formula & symmetry & theory & remark & bulk modulus K [GPa] & experiment \\
\hline
InGaAsBi & #24 & PET-OMAD-S (machine-learned potential) & - & 46 & - \\
Al$_{6}$Pt$_{3}$Nb$_{2}$Ta & #65 & PET-OMat-S (machine-learned potential) & - & 159 & - \\
Ga$_{6}$AuLa & #123 & DFT (PBEsol) & - & 84 & - \\
Bi2S2Te & C2/m & PET-OMat-S+D3(BJ) (machine-learned potential) & - & 38 & - \\
BeCd2Zn5S8 & R3m & MACE-MPA-0 (machine-learned potential) & - & 66 & - \\
MgAg$_{2}$GeS$_{2}$Te$_{2}$ & #42 & PET-OMat-S (machine-learned potential) & - & 43 & - \\
AlTi$_{3}$ & #139 & DFT (PBEsol) & - & 119 & AlTi3 (P63/mmc): bulk modulus 113 GPa \\
AlRh$_{4}$Mg$_{3}$ & #123 & PET-OMat-S (machine-learned potential) & - & 126 & - \\
ZnMg$_{4}$O$_{5}$ & #139 & rigid-ion Morse (force field) & - & 172 & - \\
CuMn$_{2}$Si & #123 & PET-OMat-S (machine-learned potential) & - & 144 & - \\
SnHf$_{2}$Te$_{3}$H$_{6}$ & #8 & DFT (PBEsol) & - & 74 & - \\
Ga$_{2}$Li$_{2}$Se$_{3}$Te & #5 & DFT (PBEsol) & - & 36 & - \\
InIr$_{2}$Zr & #139 & PET-OMAD-S (machine-learned potential) & - & 202 & - \\
Zn$_{3}$Hg$_{4}$Se$_{2}$Te$_{5}$ & #160 & PET-OMAD-S (machine-learned potential) & - & 46 & - \\
LaCsTeSe & #160 & PET-MAD-S 1.6 (machine-learned potential) & - & 28 & - \\
Cd2HgSSe2 & P3m1 & MACE-MPA-0 (machine-learned potential) & - & 41 & - \\
WLaF$_{6}$ & #225 & SevenNet-0 (machine-learned potential) & - & 87 & - \\
Mn$_{3}$Cd$_{5}$Se$_{4}$Te$_{4}$ & #160 & MACE-MPA-0 (machine-learned potential) & not the ground state & 39 & - \\
BiSrBaSbO$_{6}$ & #8 & MACE-MPA-0 (machine-learned potential) & doubtful: the cell is unstable against strain in DFT & 118 & - \\
FeGeN2 & P63/mmc & PET-OMat-S (machine-learned potential) & - & 159 & - \\
CdTe & Cmc21 & DFT (PBEsol) & - & 41 & CdTe (zincblende, F-43m): bulk modulus 42 GPa (powder, high-pressure XRD) \\
GaTi$_{2}$P & #166 & DFT (PBEsol) & - & 117 & - \\
Bi$_{2}$Co$_{2}$VTi & #115 & DFT (PBEsol) & - & 136 & - \\
Al$_{6}$Zn$_{2}$Au & #189 & HISS & - & 65 & - \\